Task: estimate the MACE-MPA-0 (machine-learned potential) result for Sr2RuPbO6 [I4/m, #87] (remark: without LO-TO splitting).
Answer: highest-frequency Γ mode without LO–TO splitting 470 cm⁻¹

Measurements on unstrained MnCr2O4 (Fd-3m) find a saturation moment per atom of 0.176 μB.
Q: What does r2SCAN give for MnCr2O4 [F-43m, #216] (-2% biaxial strain parallel to (001))?
A: The magnetic moment is 0.86 μB per atom.

Task: estimate the LDA (VWN) result for omega-phase Zr.
Answer: density of states N(E) averaged over approximately EF ± 0.2 eV 1.047 states/eV per atom and average Fermi velocity 3.214 10⁵ m/s

Q: What does revPBE give for ScGa2AlN4 [P-42m]?
A: The calculated smallest direct gap is 2.725 eV.

Q: What does GFN1-xTB (tight binding) give for SiGe [P6_3/mmc, #194] (+2.4% uniaxial strain parallel to [11-20])?
A: The lowest ω_opt(Γ) (< 0 if imaginary) is 50.03 cm⁻¹.

In the lab, unstrained SiO2 (rutile (stishovite), P42/mnm) shows a highest zone-centre phonon of 967 cm⁻¹ (Raman scattering).
Task: estimate the PBE result for β-cristobalite SiO2 [I-42d, #122] (+1.5% biaxial strain parallel to (001)) (remark: without LO-TO splitting).
Answer: highest-frequency Γ mode without LO–TO splitting 1112 cm⁻¹

Experiment gives HInO2 (Pmn21) a density of 6.25 g/cm³ (X-ray density).
Q: What does LDA give for HInO2 [Pnnm]?
A: The crystallographic density Dx is 6.403 g/cm^3, the average nearest-neighbour interatomic distance is 1.451 angstrom, the a is 4.491 angstrom, the b-axis length is 5.237 angstrom, the lattice constant c is 3.260 angstrom and the min. NN distance for In is 2.167 angstrom.

Measurements on BeSiN2 (wurtzite, P63mc) find a density of 3.12 g/cm³ (pycnometric).
Q: What does PBEsol give for chalcopyrite BeSiN2?
A: The a is 4.051 angstrom, the lattice constant c is 8.130 angstrom, the crystallographic density Dx is 3.241 g/cm^3, the average nearest-neighbour interatomic distance is 1.752 angstrom, the minimum first-shell coordination distance d_min of Be is 1.765 angstrom and the longest Be–X distance (X = first-shell neighbor) is 1.765 angstrom.